rVV10 gives Ga₂PbBr₆ [R3] a mean atomic volume of 33 Å^3/atom. As measured, CuAlS2 (I-42d) at ambient pressure has a volume of 18.57 Å³/atom (diffraction). MS-B86bl predicts that CuAlS2 [P-4m2] (at 3 GPa) has a mean atomic volume of 18 Å^3/atom. vdW-DF3-opt2 gives InSiS₃ [P3̄1m] (-1% biaxial strain in the (0001) plane) a mean atomic volume of 21 Å^3/atom. DFT-r2SCAN predicts that Zr₂AlN [R3̄m] has a mean atomic volume of 16 Å^3/atom. HISS+SOC gives LaRhP [I4₁md] (-1.6% uniaxial strain along [110]) a mean atomic volume of 20 Å^3/atom. DFT-PBEsol predicts that BaSrZn₂SiAl [P3m1] has a mean atomic volume of 26 Å^3/atom. DFT-r2SCAN predicts that NiZnAl [P4₂/mmc] has a mean atomic volume of 15 Å^3/atom. vdW-DF2 predicts that LuTi₂Ga₄ [I4/mmm] (+3.6% uniaxial strain along [001]) has a mean atomic volume of 19 Å^3/atom. DFT-PBEsol gives Mn₂FeGe [F4̄3m] (remark: doubtful) a mean atomic volume of 11 Å^3/atom. DFT-r2SCAN gives Al₈P₅Sb₃ [Pm] (+0.75% biaxial strain in the (010) plane) a mean atomic volume of 24 Å^3/atom. In the lab, K3Zn2F7 (I4/mmm) shows a volume of 14.60 Å³/atom (diffraction). DFT-PBEsol gives Ruddlesden-Popper K₃Zn₂F₇ a mean atomic volume of 14 Å^3/atom. DFT-PBEsol gives CsKS [P4/nmm] a mean atomic volume of 35 Å^3/atom.